Within r²SCAN, V_Co[0] in CoNiSi4 [Fddd] (24-site supercell, all Δμ = 0 relative to the elemental phases) (remark: doubtful: it includes the strain energy of another functional's geometry) is found to have a formation enthalpy of 3.25 eV.
Within DFT-LDA, the (11-20) MgZnTe2 surface [R3m] (t_film = 8.8 Å) is found to have a theoretical band gap of 1.96 eV.
Within GGA-PBEsol, the (11-20) Ga2NP surface [P3m1] (t_film = 3.5 Å) is found to have an electron affinity χ of 3.25 eV.
Within GGA-PBEsol, AlHfZrNbO8 [I-4] is found to have an E_form of -3.25 eV per atom.
A 2D form of CoC2N2S2 [C2/m] (2 layers thick) was studied in HSEsol, where its theoretical band gap equals 1.71 eV. As measured, bulk CoC2N2S2 (C2/m) has a band gap of 3.2 eV (powder, diffuse reflectance).
Within rev-vdW-DF2, a 2D form of 2H-WS2 [P63/mmc] (4 layers thick) is found to have a valence band maximum below the vacuum level of 5.38 eV. Measurements on WS2 (R3m) find an ionisation energy of 5.74 eV (film, 1 layer).
A 2D form of HfZrS4 [P2/m] (3 layers thick) was studied in MACE-MPA-0+D3(BJ) (machine-learned potential), where its cleavage energy Ecl equals 0.41 J/m^2.
InAlNSb [P3m1] was studied in PET-OMAD-S (machine-learned potential), where its c44 equals 13.77 GPa, its Poisson's ratio (Hill) equals 0.394, its longitudinal sound velocity vl (polycrystalline) equals 4.041 km s⁻¹, its vt (polycrystal) equals 1.688 km s⁻¹ and its Debye temperature from elastic wave velocities equals 204.8 K.
NbNiAl2 [I-4m2] was studied in PET-OMat-S (machine-learned potential), where its c44 equals 37.09 GPa and its Poisson's ratio (Hill) equals 0.346.
Within GGA-PBEsol, the (010) surface of MgZnO2 [Cm] (6.5 Å film) is found to have a ⟨dNN⟩ of 1.908 Å, a film thickness (nucleus to nucleus) of 5.011 Å and a shortest interatomic distance d_min of 1.856 Å.
Within GGA-PBEsol, the (001) surface of rutile-type ZrO2 [P42/mnm] (4.8 Å film) is found to have a γ_surf of 2.17 J/m^2. When ZrO2 (monoclinic, P21/c) is measured, the mean surface energy is 1.9 J/m² (surface enthalpy, derived from calorimetric data).
Within GGA-PBEsol, Cu_Ni (6-fold site) in LaNiZn [P31m] (1 out of 9) is found to have a unit-cell parameter a of 7.146 Å, a unit-cell parameter c of 3.887 Å, an average distance from the dopant site to its 6 nearest neighbors of 2.563 Å and a relative variation of the volume per atom of 0.584 %.
InP3 [R-3m] was studied in GGA-PBE (remark: doubtful), where its D(E) averaged from about 0.4 eV below to about 0.4 eV above EF equals 0.141 states/eV per atom.
V_N[0] (next to 6 Sc) in ScAlN2 [R-3m] (32-site supercell, all Δμ = 0 relative to the elemental phases) was studied in r²SCAN, where its formation enthalpy equals 4.72 eV.
O_i[0] in CsCaH3 [R-3m] (biaxially strained by -1% in the (111) plane (ordered-cell indices), supercell of 45 atoms, chemical potentials of the pure elements) was studied in r²SCAN, where its formation enthalpy equals -3.82 eV.
A (111) film of NiSi2 (about 9 Å thick, with W for the outermost Si) was studied in GGA-PBEsol (remark: doubtful), where its work function Φ equals 4.27 eV.